Calculated properties

Compound	Space group	System	Functional	Calculated smallest direct gap [eV]	experimental value
CdIn2Se2Te2	C2	+1.5% uniaxial strain along [100]	HSE06 hybrid DFT	1.329	-
monoclinic GaIn2Se3	#12	(001)-plane biaxial strain: -4.5%, cell clamped out of plane	PBEsol+D3	1.105	-
hexagonal ordered W0.5Mo0.5Te2	#187	+1% biaxial strain parallel to (0001)	HSE06@PBE	1.378	-
tetragonal InLiO2	-	-1.5% biaxial strain parallel to (001)	r²SCAN+rVV10	3.263	-
trigonal ordered Hf0.5Zr0.5S2	#164	-	PBE+D3(BJ)	1.442	-
CuI	-	sheet	GFN1-xTB (tight binding)	5.260	-
Sc2HgS2Te2	R3m	-	DFT-LDA	0.950	-
monoclinic NbAgO3	#12	-	WC	1.635	NbAgO3 (Pbcm): band gap 2.8 eV (polycrystal, UV-vis absorption)